{"compound": "Sr2HfTe4", "space_group": "Pbam, #55", "method": "PBEsol", "remark": "without LO-TO splitting", "highest-frequency Γ mode without LO–TO splitting [1/cm]": 165}
{"compound": "CrFe2Pd2", "space_group": "I4/mmm", "system": "at 3 GPa", "method": "PET-OMat-S (machine-learned potential)", "remark": "without LO-TO splitting", "highest-frequency Γ mode without LO–TO splitting [1/cm]": 257}
{"compound": "Sr2HfS4", "space_group": "Pbam, #55", "method": "PET-OMAD-S (machine-learned potential)", "remark": "without LO-TO splitting", "highest-frequency Γ mode without LO–TO splitting [1/cm]": 330}
{"compound": "In3Ga3P4Sb2", "space_group": "P3m1", "method": "GAM", "remark": "without LO-TO splitting", "highest-frequency Γ mode without LO–TO splitting [1/cm]": 346}
{"compound": "zinc oxide", "space_group": "P3m1, #156", "method": "PBEsol", "remark": "without LO-TO splitting", "highest-frequency Γ mode without LO–TO splitting [1/cm]": 540, "observed": "ZnO (P63mc): highest zone-centre phonon 551.7 cm⁻¹ (single crystal, 10 K, inelastic neutron scattering)"}
{"compound": "BaSr3Zn4In4", "space_group": "Pm, #6", "method": "PET-OMat-S (machine-learned potential)", "remark": "without LO-TO splitting", "highest-frequency Γ mode without LO–TO splitting [1/cm]": 142}
{"compound": "Ta2ZnC", "space_group": "R3m", "method": "HSE06", "remark": "without LO-TO splitting", "highest-frequency Γ mode without LO–TO splitting [1/cm]": 706}
{"compound": "WFe2Ni", "space_group": "P4/mmm, #123", "system": "at p = 2.5 GPa", "method": "PBEsol", "remark": "without LO-TO splitting", "highest-frequency Γ mode without LO–TO splitting [1/cm]": 274}